DFT (PBEsol) predicts that InScS₂ in R3̄m has a V/N of 22 Å³ per atom. r²SCAN-L predicts that Al3Zr in P4/mmm has a V/N of 18 Å³ per atom. In experiments on Al3Zr (I4/mmm), the volume is 17.26 Å³/atom (diffraction). DFT (PBEsol) gives Ga2Al3P3As2 in R3m (-1% biaxial strain in the (0001) plane) a V/N of 21 Å³ per atom. r²SCAN+rVV10 predicts that Al₁₀NbW in P312 has a V/N of 15 Å³ per atom. MS1 predicts that ordered In₃P₀.₅Sb₀.₅Bi₂ in P3m1 has a V/N of 36 Å³ per atom. r2SCAN meta-GGA gives ordered AgGaS₁.₅Te₀.₅ in C2 (-3% biaxial strain in the (001) plane) a V/N of 23 Å³ per atom. HSE06+D3(BJ) predicts that MoTiSSe₃ in P3m1 (-0.8% biaxial strain in the (0001) plane) has a V/N of 19 Å³ per atom. EAM (force field) gives FePt in Pmma a V/N of 13 Å³ per atom. Measurements on FePt (P4/mmm) find a volume of 13.70 Å³/atom (diffraction). BEEF-vdW gives LaCd₄Ba in F4̄3m a V/N of 29 Å³ per atom. DFT (PBEsol) predicts that ordered Ba₁.₅Sr₀.₅GeSe₄ in Pm has a V/N of 29 Å³ per atom. HSE06 hybrid DFT predicts that ordered PdSi₀.₂₅Ge₀.₇₅ in Pmm2 has a V/N of 20 Å³ per atom. HSE06 hybrid DFT predicts that Ag₄Y₃LaTe₈ in P1 has a V/N of 31 Å³ per atom. r²SCAN+SOC gives ZnSn in Pm-3m a V/N of 21 Å³ per atom. HSE06 hybrid DFT gives In₃Zn₃Pt₂PdZr₃ in Imm2 (at 10 GPa) a V/N of 17 Å³ per atom. SevenNet-l3i5 (machine-learned potential) gives Ru₄LuYGe₂Si₂ in Amm2 a V/N of 17 Å³ per atom. r2SCAN meta-GGA gives ZnCd3As8 in P-3m1 a V/N of 21 Å³ per atom.